First-principles data

With DFT (PBEsol), we obtain for Cd8Si25C25 (P3m1) a volume of 12 Å³ per atom.
With r2SCAN meta-GGA, we obtain for rhombohedral VMo3C4 (No. 160) a volume of 10 Å³ per atom.
With r2SCAN meta-GGA, we obtain for orthorhombic sodium selenate (No. 70) a volume of 14 Å³ per atom. As measured, it has a volume of 13.94 Å³/atom (diffraction).
Calculations on rhombohedral Ti3Nb3HgIn (No. 146) with DFT (PBEsol) yield a volume of 18 Å³ per atom.
Calculations on triclinic BaCaAs2O7 (No. 2) with r2SCAN+rVV10 yield a volume of 15 Å³ per atom.
With DFT (PBE), we obtain for IrGaSi (F-43m) a volume of 17 Å³ per atom.
With r2SCAN+D4, we obtain for orthorhombic aluminum phosphate (No. 20) a volume of 14 Å³ per atom. As measured, AlPO4 (P3121) has a volume of 12.86 Å³/atom (diffraction).
Calculations on orthorhombic Bi2SnO5 (No. 36) with r2SCAN meta-GGA yield a volume of 16 Å³ per atom.